First-principles data

| Compound | Functional | Volume [Å³ per atom] | experimental value |
|---|---|---|---|
| rosiaite-type PbSb<sub>2</sub>O<sub>6</sub> | PBE | 15.3 | volume = 14.49 Å³/atom (diffraction) |